Benchmark for K2IrF6 (P-3m1)

Volume
- calculated, vdW-DF-cx: 14.85 Å³/atom
- calculated, r²SCAN: 14.66 Å³/atom
- calculated, GGA-PBEsol: 14.72 Å³/atom
- calculated, optB88-vdW: 14.22 Å³/atom
- calculated, GGA-PBE: 15.96 Å³/atom
- calculated, MACE-MPA-0 (machine-learned potential): 16.34 Å³/atom
- calculated, SevenNet-0 (machine-learned potential): 15.85 Å³/atom
- measured: 15.00 Å³/atom (diffraction)

Lattice constant c
- calculated, GGA-PBEsol: 4.592 Å
- calculated, r²SCAN: 4.583 Å
- measured: 4.63 Å (hexagonal, X-ray powder diffraction)
- measured: 4.651 Å (diffraction)

Lattice constant a
- calculated, r²SCAN: 5.767 Å
- calculated, GGA-PBEsol: 5.773 Å
- measured: 5.8 Å (hexagonal, X-ray powder diffraction)
- measured: 5.789 Å (diffraction)